Simulation summary

Cr$_2$K$_6$O$_7$ (space group No. 14) by PBE+U -> lattice constant a 6.626 Å, b-axis length 9.224 Å, c-axis length 11.34 Å, lattice parameter β (conventional cell) 123.7 deg
TiZr$_3$O$_8$ (space group No. 115) by GGA-PBEsol -> lattice constant a 3.537 Å, c-axis length 10.32 Å, D$_{calc}$ 5.781 g/cm^3, average nearest-neighbor distance 2.031 Å
Hg$_2$Zn$_2$Se$_3$Te (space group No. 6), under uniaxial strain of -1.2% in the [100] direction by GGA-PBEsol -> lattice constant a 6.922 Å, b-axis length 4.223 Å, c-axis length 7.305 Å, D$_{calc}$ 6.970 g/cm^3, average nearest-neighbor distance 2.537 Å, d$_{min}$(Te–first shell) 2.604 Å
Ba$_2$Ge (space group No. 62), under uniaxial strain of +2% in the [100] direction by GGA-PBE -> lattice constant a 8.743 Å, b-axis length 5.440 Å, c-axis length 10.15 Å, D$_{calc}$ 4.780 g/cm^3, average nearest-neighbor distance 3.360 Å, d$_{min}$(Ba–first shell) 3.341 Å [experiment: Ba2Ge (Pnma): a = 8.38, b = 5.48, c = 10.04 Å (diffraction, on the paper's own axes)]
antiperovskite SnCo$_3$C by GGA-PBE -> lattice constant a 3.843 Å, D$_{calc}$ 9.000 g/cm^3, average nearest-neighbor distance 2.080 Å, d$_{min}$(Co–first shell) 1.921 Å, maximum first-shell bond length around cobalt 1.921 Å [experiment: a = 3.805 Å]
PtHfS$_4$ (space group No. 10), under uniaxial strain of -4.5% in the [001] direction by PBE+D3(BJ) -> lattice constant a 5.707 Å, b-axis length 3.618 Å, c-axis length 5.598 Å, D$_{calc}$ 7.231 g/cm^3, average nearest-neighbor distance 2.437 Å, d$_{min}$(Pt–first shell) 2.419 Å
TiSiC$_2$ (space group No. 156), ordering with P3m1 symmetry, 25% of pairs unlike by GGA-PBE -> lattice constant a 3.199 Å, c-axis length 10.65 Å, D$_{calc}$ 3.517 g/cm^3, average nearest-neighbor distance 1.946 Å
Ag3Ti3CrO8 (space group R-3m) by PBE+U -> lattice constant a 5.946 Å, c-axis length 21.59 Å
Mo$_3$WTe$_8$ (space group No. 44), +1% equibiaxial strain in (010) by rev-vdW-DF2 -> lattice constant a 3.570 Å, b-axis length 27.99 Å, c-axis length 6.184 Å, D$_{calc}$ 8.019 g/cm^3, average nearest-neighbor distance 2.739 Å, d$_{min}$(Te–first shell) 2.738 Å
wurtzite MgTe (space group P63mc), -2% biaxial strain in the (11-20) plane by GGA-PBEsol -> lattice constant a 4.521 Å, c-axis length 7.266 Å, D$_{calc}$ 3.841 g/cm^3, average nearest-neighbor distance 2.768 Å, d$_{min}$(Mg–first shell) 2.768 Å, maximum first-shell bond length around magnesium 2.780 Å [experiment: unstrained MgTe (wurtzite, P63mc): a = 4.529, c = 7.345 Å, density 3.85 g/cm³]
ZnGdRbF$_6$ (space group No. 11) by PBE+U -> lattice constant a 6.851 Å, b-axis length 6.212 Å, c-axis length 7.533 Å, lattice parameter β (conventional cell) 112.7 deg
Ga$_2$In$_2$PAs$_3$ (space group No. 6) by GGA-PBEsol -> lattice constant a 5.801 Å, b-axis length 4.100 Å, c-axis length 8.263 Å, D$_{calc}$ 5.279 g/cm^3, average nearest-neighbor distance 2.460 Å, lattice parameter β (conventional cell) 90.08 deg
face-centered cubic Ti by GGA-PBEsol -> lattice constant a 4.051 Å, D$_{calc}$ 4.781 g/cm^3, average nearest-neighbor distance 2.865 Å [experiment: Ti (fcc, Fm-3m): a = 4.02 Å (film, nanostructure, nanocrystalline, initial growth stage, ion-beam sputtered); Ti (α, hcp, P63/mmc): density 4.51 g/cm³ (293 K)]
Au$_3$Y$_3$Sb$_4$ (space group No. 220) by r²SCAN -> lattice constant a 9.906 Å, D$_{calc}$ 9.189 g/cm^3, average nearest-neighbor distance 2.858 Å, d$_{min}$(Sb–first shell) 2.783 Å, maximum first-shell bond length around antimony 2.783 Å [experiment: a = 9.818 Å (diffraction), density 9.35 g/cm³ (directly measured density)]
Mg3CdHgSSe4 (space group Pm), -1.2% biaxial strain in the (001) plane by GGA-PBEsol -> lattice constant a 7.203 Å, b-axis length 4.176 Å, c-axis length 17.45 Å, D$_{calc}$ 4.685 g/cm^3, average nearest-neighbor distance 2.539 Å, d$_{min}$(Cd–first shell) 2.558 Å
SrMgOS (space group R3m), at 4 GPa by GGA-PBE -> lattice constant a 3.645 Å, c-axis length 17.85 Å, D$_{calc}$ 3.880 g/cm^3, average nearest-neighbor distance 2.477 Å
ZrTe$_2$ (space group No. 164), +2% equibiaxial strain in (0001) by PBE+D3(BJ) -> lattice constant a 3.955 Å, c-axis length 6.479 Å, D$_{calc}$ 6.556 g/cm^3, average nearest-neighbor distance 2.900 Å, d$_{min}$(Zr–first shell) 2.900 Å, maximum first-shell bond length around zirconium 2.900 Å [experiment: unstrained ZrTe2 (P-3m1): a = 3.945, c = 6.624 Å, density 6.38 g/cm³]
MnNb$_4$C$_2$S$_4$ (space group No. 10) by GGA-PBEsol -> lattice constant a 5.647 Å, b-axis length 3.259 Å, c-axis length 8.495 Å, D$_{calc}$ 6.302 g/cm^3, average nearest-neighbor distance 2.239 Å, lattice parameter β (conventional cell) 102.7 deg
cubic SnK$_2$Cl$_6$ (space group No. 225) by GGA-PBE -> lattice constant a 10.21 Å, D$_{calc}$ 2.559 g/cm^3, average nearest-neighbor distance 2.718 Å, shortest Sn–X distance (X any atom) 2.464 Å [experiment: a = 9.99 Å (K2PtCl6 type (J1_1)), density 2.71 g/cm³ (cubic)]
Ga$_{10}$Ni$_2$ScY (space group No. 47) by LDA -> lattice constant a 4.109 Å, b-axis length 6.555 Å, c-axis length 8.220 Å, D$_{calc}$ 7.114 g/cm^3, average nearest-neighbor distance 2.532 Å, d$_{min}$(Sc–first shell) 2.835 Å
MoWS$_4$, 2D slab by GGA-PBE -> lattice constant a 3.185 Å, b-axis length 11.04 Å, average nearest-neighbor distance 2.414 Å, geometric thickness (center to center of the outermost atoms) 3.141 Å
GaSb (space group No. 119), under uniaxial strain of -1.5% in the [110] direction by GGA-PBEsol -> lattice constant a 5.424 Å, c-axis length 3.080 Å, D$_{calc}$ 7.021 g/cm^3, average nearest-neighbor distance 2.819 Å, d$_{min}$(Sb–first shell) 2.819 Å, maximum first-shell bond length around antimony 3.080 Å [experiment: unstrained GaSb (zincblende, F-43m): density 5.614 g/cm³]
WC-type NbN, at 2.5 GPa by GGA-PBE -> lattice constant a 2.952 Å, c-axis length 2.874 Å, D$_{calc}$ 8.187 g/cm^3, average nearest-neighbor distance 2.229 Å, d$_{min}$(N–first shell) 2.229 Å, maximum first-shell bond length around nitrogen 2.229 Å [experiment: NbN (WC type, P-6m2) at ambient pressure: a = 2.95, c = 2.772 Å (N-deficient, NbN0.80-NbN0.90); NbN (cubic, Fm-3m) at ambient pressure: density 8360 kg/m³]
NaI (space group Fm-3m), +0.5% biaxial strain in the (111) plane by GGA-PBEsol -> lattice constant a 6.416 Å, D$_{calc}$ 3.770 g/cm^3, average nearest-neighbor distance 3.208 Å, d$_{min}$(I–first shell) 3.208 Å, maximum first-shell bond length around iodine 3.208 Å, strain along the (111) plane normal -0.479 % [experiment: unstrained NaI (Fm-3m): a = 6.47 Å (298 K), density 3.67 g/cm³ (nominal density)]